DFT results

At the DFT-PBEsol level, RuCoSi4 (R-3m) shows an atomic volume of 13.6 Å3/atom.
According to DFT-PBEsol, CsCl-type ruthenium aluminide has an atomic volume of 13.2 Å3/atom. As measured, it has a volume of 13.39 Å³/atom (diffraction).
At the MACE-MPA-0 (machine-learned potential) level, HfZrTi2O8 (P422) (-4.5% uniaxial strain along [110]) shows an atomic volume of 10.7 Å3/atom.
At the r2SCAN+rVV10 level, In2AlAs3 (P3m1) shows an atomic volume of 26.2 Å3/atom.
At the DFT-PBEsol level, In2PAs (P-4m2) (-0.8% biaxial strain in the (110) plane) shows an atomic volume of 26.4 Å3/atom.
According to DFT (r2SCAN), gold (Au) has an atomic volume of 17.6 Å3/atom. As measured, Au (Fm-3m) has a volume of 16.88 Å³/atom (293 K, diffraction).
At the DFT (LDA) level, rhombohedral antimony (R-3m) shows an atomic volume of 29.0 Å3/atom. As measured, Sb (R-3m) has a volume of 30.20 Å³/atom (diffraction).
According to PBE+D3(BJ), Hf2Ta2TiSe10 (P3m1) has an atomic volume of 22.1 Å3/atom.
At the DFT-PBE level, CuCrAsI (R3m) (+1% biaxial strain in the (0001) plane) shows an atomic volume of 23.1 Å3/atom.
At the SevenNet-l3i5 (machine-learned potential) level, NaNb4O5F (P4/mmm) shows an atomic volume of 13.5 Å3/atom.
At the AM05 level, CsYCdSe3 (Cmcm) (+2% biaxial strain in the (010) plane) shows an atomic volume of 32.7 Å3/atom. Measurements on unstrained CsYCdSe3 (Cmcm) find a volume of 30.91 Å³/atom (153 K, diffraction).
According to PET-OMAD-S (machine-learned potential), TaSi5C6 (P3m1) has an atomic volume of 11.0 Å3/atom.
According to DFT-PBE, Be2Ta (Fd-3m) has an atomic volume of 11.6 Å3/atom.
According to PET-OMAD-S (machine-learned potential), Hf3Zr3Al6C10 (P-3m1) (-1% uniaxial strain along [0001]) has an atomic volume of 11.8 Å3/atom.
At the DFT (LDA) level, Sc2YGa2N5 (R3m) shows an atomic volume of 10.9 Å3/atom.
At the rev-vdW-DF2 level, MoTiTe4 (P-3m1) shows an atomic volume of 26.0 Å3/atom.
According to SevenNet-l3i5 (machine-learned potential), InAlO3 (R32) has an atomic volume of 10.9 Å3/atom.
At the SevenNet-l3i5 (machine-learned potential) level, cubic yttria (Ia-3) shows an atomic volume of 15.3 Å3/atom. Experiment gives it a volume of 14.87 Å³/atom (diffraction).
At the DFT-PBEsol level, L12 FeNi3 (+1% uniaxial strain along [001]) shows an atomic volume of 10.6 Å3/atom. Measurements on unstrained FeNi3 (Pm-3m) find a volume of 11.14 Å³/atom (diffraction).
According to DFT-PBE, WMoO6 (P4/mmm) (at 6 GPa) has an atomic volume of 13.7 Å3/atom.
At the DFT (r2SCAN) level, W2Mo (Fmmm) (+1.5% uniaxial strain along [010]) shows an atomic volume of 16.0 Å3/atom.
At the PET-MAD-S 1.6 (machine-learned potential) level, TaNbC2 (R-3m) shows an atomic volume of 11.2 Å3/atom.
At the DFT-PBE level, CsBa2PCl2 (P-6m2) shows an atomic volume of 38.1 Å3/atom.
According to PBE+D3(BJ), indium monotelluride (InTe) (R3m) has an atomic volume of 35.2 Å3/atom. Measurements on InTe (Fm-3m) find a volume of 29.22 Å³/atom (diffraction).
According to DFT-PBE, Nb3Mo2CN4 (Amm2) (-1.5% biaxial strain in the (001) plane) has an atomic volume of 10.4 Å3/atom.
At the DFT (r2SCAN) level, Sn3Ge5 (P3m1) (at 0.5 GPa) shows an atomic volume of 27.1 Å3/atom.
At the DFT-PBEsol level, Ga6P3As2Sb (P1) (remark: doubtful: it relaxed to a cell whose proportions differ from the given one's by over 8%) shows an atomic volume of 22.2 Å3/atom.
At the DFT (LDA) level, Lu2GaBiO6 (P-6m2) shows an atomic volume of 13.6 Å3/atom.
According to DFT (r2SCAN), Ga3PAs2 (P3m1) has an atomic volume of 21.9 Å3/atom.
According to DFT-PBE, PtPdNi2Si4 (Pm) has an atomic volume of 13.7 Å3/atom.
At the DFT (r2SCAN) level, D019 Ti3In shows an atomic volume of 18.0 Å3/atom.
According to DFT (r2SCAN), wurtzite boron nitride has an atomic volume of 5.9 Å3/atom. In the lab, BN (F-43m) shows a volume of 5.91 Å³/atom (diffraction).